Calculated properties

- Cs₂Re₂S₅ in R3̄c: rev-vdW-DF2 cell volume per atom 28.9 Å³/atom; vs experiment: volume 29.16 Å³/atom (diffraction)
- CuCd₄Se₅ in I4̄: r2SCAN cell volume per atom 26.9 Å³/atom
- Dy3NiSn3 in C2/m: r2SCAN cell volume per atom 24.3 Å³/atom
- SiBr₂Cl in C2/m: HSE06 cell volume per atom 42.2 Å³/atom
- Y3MgIn2 in P-3m1: r2SCAN cell volume per atom 26.6 Å³/atom
- Au₆Cd₈Al in R3̄: r2SCAN cell volume per atom 20.7 Å³/atom
- chalcopyrite BeSnAs2 in I-42d: HSE06+D3 cell volume per atom 21.2 Å³/atom
- In₄AsSe₃ in I4/mmm: r2SCAN+rVV10 cell volume per atom 24.0 Å³/atom